[TPSS] InScN2 (Pmc2_1): V/N = 15.2 Å^3/atom
[SevenNet-0+D3(BJ) (machine-learned potential)] C30H36Br2N2O4 (P-1): V/N = 9.0 Å^3/atom [observed: volume = 9.52 Å³/atom (153 K, diffraction)]
[PBEsol] Rb2K2CdBi2 (R-3m), +1% biaxial strain in the (10-10) plane: V/N = 48.5 Å^3/atom
[PET-OMat-S (machine-learned potential)] W3MoCu2Al10 (P4/mmm), +1% (001) biaxial strain: V/N = 15.0 Å^3/atom